cubic perovskite RbZnF3 was studied in DFT (PBE), where its volume equals 15 Å³/atom. Experimentally, RbZnF3 (P63/mmc) has a volume of 14.50 Å³/atom (diffraction).
Within PET-OMAD-S (machine-learned potential), C15 CaIr2 (Fd-3m, #227) is found to have a shear modulus (Hill average) of 65.85 GPa, a Young's modulus (Hill average) of 175.0 GPa, an elastic constant C11 of 243.2 GPa, an elastic constant C12 of 133.6 GPa, an elastic constant C44 of 74.47 GPa and a Poisson's ratio (Hill average) of 0.329.